Within TM, FeCoPb intermetallic (space group No. 194) is found to have a magnetic moment of 1.26 μB/atom.

Within TM, CeFe2Al3 (space group P6/mmm) (remark: doubtful) is found to have a magnetic moment of 0.00 μB/atom.

When unstrained Co0.25Pt0.75 (Pm-3m) is measured, the saturation moment per atom is 0.7 μB. L12-ordered CoPt<sub>3</sub> (uniaxial [110] strain of -1.5%) was studied in DFT (r2SCAN), where its magnetic moment equals 0.77 μB/atom.

Within hybrid DFT (HSE06), CsRb2RhO4 (space group I-4m2) (-2% uniaxial strain along [001]) is found to have a magnetic moment of 0.25 μB/atom.

Within SOGGA11, the zinc manganese chromium oxide ZnMn<sub>2</sub>CrO<sub>6</sub> (space group No. 146) (under biaxial strain of -0.75% in the (0001) plane) is found to have a magnetic moment of 0.40 μB/atom.

Within HLE17, Cu<sub>2</sub>RhCo<sub>4</sub>Ni intermetallic (space group No. 123) (at the lattice parameters of Ir<sub>2</sub>RhCo<sub>4</sub>Ni) is found to have a magnetic moment of 1.05 μB/atom.

Within rVV10, CrPd<sub>8</sub> intermetallic (space group No. 139) (collinear AFM, moments changing sign from one (001) plane to the next) is found to have a magnetic moment of 0.00 μB/atom.

the lanthanum manganese cobalt phosphide La<sub>2</sub>MnCo<sub>3</sub>P<sub>4</sub> (space group No. 115) (at the lattice parameters of La<sub>2</sub>MnIr<sub>3</sub>P<sub>4</sub>) was studied in SCAN+rVV10, where its magnetic moment equals 0.48 μB/atom.

the zirconium titanium vanadium sulfide Zr<sub>2</sub>TiVS<sub>8</sub> (space group No. 164) (under an applied pressure of 4 GPa) was studied in r²SCAN+D3(BJ), where its magnetic moment equals 0.09 μB/atom.

Within r²SCAN+rVV10, Sc<sub>2</sub>Mn<sub>4</sub>SiGeC<sub>2</sub> (space group No. 38) is found to have a magnetic moment of 0.69 μB/atom.

Experiment gives Fe3Sn (P63/mmc) a net moment of 1.7 μB/atom (at 2 K, by SQUID magnetometry, on a single crystal). Fe3Sn (space group P63/mmc) (+0.5% biaxial strain in the (10-10) plane) was studied in DFT (r2SCAN), where its magnetic moment equals 1.99 μB/atom.

Within DFT (LDA), Hf2VS5Te (space group P3m1) (on the lattice of Hf2TaS5Te) is found to have a magnetic moment of 0.12 μB/atom.